We ran DFT-PBEsol on zinc-blende BiTl(110) surface (t_film = 9.7 Å) (remark: doubtful: the cells may differ in a second way, such as a distortion that only some of them made, so their differences needn't come from the stated change) and found that its density of states N(E) averaged over approximately EF ± 0.2 eV is 0.139 states/eV per atom.

We ran r2SCAN+rVV10 on AuIn2(100) surface (space group P4/nmm) (t_film = 8.9 Å) and found that its density of states N(E) averaged over approximately EF ± 0.2 eV is 0.414 states/eV per atom.

When InGa3As2Sb2 (space group P3m1) (under +1.6% of biaxial strain in the (0001) plane) is calculated with DFT-HSE06, the calculated energy gap between occupied and unoccupied states is 0.000 eV.

We ran DFT-PBE on orthorhombic PtSi(001) surface (space group Pnma) (t_film = 12.0 Å) and found that its average nearest-neighbor distance is 2.427 angstrom, its height difference between the highest and lowest nuclei in the film is 11.02 angstrom and its smallest interatomic separation is 2.389 angstrom.

When MoW(010) surface (space group Imma) (t_film = 8.9 Å) is calculated with DFT (LDA) (remark: doubtful: it includes the strain energy of another functional's geometry), the E_surf is 3.62 J/m2.

We ran HSEsol on the (11-20) surface of GaAlSb2 (space group R3m) (6.5 Å film) and found that its electron affinity (EA) is 4.84 eV.

We ran DFT-PBE on hexagonal Li3P(10-10) surface (t_film = 7.3 Å) (remark: doubtful: it includes the strain energy of another functional's geometry) and found that its E_surf is 1.35 J/m2.

We ran DFT-PBE on GePd2Si(010) surface (space group Pmc2_1) (t_film = 6.2 Å) (remark: doubtful) and found that its density of states N(E) averaged over approximately EF ± 0.2 eV is 0.342 states/eV per atom.

We ran DFT-PBE on Mg3La3TlGa2 (space group P-6) (remark: doubtful: differences from other cells or methods may come from unequal k-meshes, smearings or other settings) and found that its compression modulus is 49 GPa.

When niobium on the titanium site (Nb_{Ti}) in SiTi (space group Cmmm) (x_Nb = 12.5%) is calculated with DFT-PBEsol, the density of states N(E) averaged over approximately EF ± 0.4 eV is 0.596 states/eV per atom.

Measurements on InAs0.50Sb0.50 (alloy, zinc blende, F-43m) find a band gap of 0.11 eV (film, 5 K, magneto-infrared transmission). We ran DFT-r2SCAN on AsIn2Sb(11-20) surface (space group P3m1) (t_film = 9.0 Å) and found that its calculated band gap is 1.16 eV.

When BeTe (F-43m) is measured, a = 5.627 Å (zincblende) and the density is 5.09 g/cm³. When BeTe (space group F-43m) is calculated with DFT-PBEsol, the cell parameter a is 5.612 angstrom, the calculated density is 5.134 g/cm^3, the average nearest-neighbor distance is 2.430 angstrom and the avg. distance from Te to its 4 NNs is 2.430 angstrom.

We ran DFT-PBE on HfTiGe2Si2 (space group F222) and found that its density of states N(E) averaged over approximately EF ± 0.4 eV is 0.359 states/eV per atom.

We ran MACE-MPA-0 (machine-learned potential) on CuTa(11-20) surface (space group R-3m) (t_film = 5.5 Å) and found that its E_surf is 1.84 J/m2.

When body-centered tetragonal OZn(100) surface (t_film = 11.1 Å) is calculated with DFT-PBEsol, the E_surf is 0.68 J/m2.

When a two-dimensional structure of GaIn2Sb3Te9 is calculated with DFT-PBEsol (remark: doubtful), the ionization potential is 4.76 eV.

We ran DFT-PBE on rock-salt NTi(001) surface (t_film = 8.5 Å) and found that its E_surf is 1.30 J/m2.

We ran DFT-PBEsol on Fe2Mn(0001) surface (space group P-3m1) (t_film = 7.1 Å) (remark: doubtful) and found that its average nearest-neighbor distance is 2.268 angstrom, its height difference between the highest and lowest nuclei in the film is 5.982 angstrom and its smallest interatomic separation is 2.141 angstrom.

We ran MACE-MPA-0 (machine-learned potential) on Ba4NbO12Sn2Ti (space group I4/mmm) and found that its polycrystalline shear modulus in the Voigt-Reuss-Hill approximation is 85.90 GPa, its Young's modulus (Voigt–Reuss–Hill average) is 211.0 GPa, its highest Γ-point phonon frequency of the simulation cell is 655.8 cm-1, its mixing energy relative to Ba2TiSnO6 and Ba2NbSnO6 in the P4/mmm structure is -32.88 meV atom⁻¹, its isotropic Poisson ratio (VRH) is 0.228 and its longitudinal wave speed cL in a polycrystal is 6.126 km s⁻¹.

When Br6CsRbTe (space group F-43m) is calculated with DFT-PBEsol, the longitudinal wave speed cL in a polycrystal is 2.289 km s⁻¹, the transverse wave speed cT in a polycrystalline solid is 1.278 km s⁻¹ and the Debye temperature from elastic constants is 129.3 K.

When Cu7AgCd4 (space group Amm2) is calculated with DFT-PBE, the avg. distance from Ag to its 6 NNs is 2.621 angstrom.

When O3SrTi (Pm-3m) is measured, the volume is 11.85 Å³/atom (diffraction). We ran DFT (LDA) on tausonite (O3SrTi) and found that its average volume per atom is 11.5 Å³/atom.

We ran DFT (LDA) on BaNbO6ScSr (space group P4/nmm) (remark: doubtful) and found that its electron effective mass m* is 0.41 mₑ.

When As2Ga5N2Sb (space group P1) is calculated with MACE-MPA-0 (machine-learned potential), the formation energy is -0.15 eV per atom.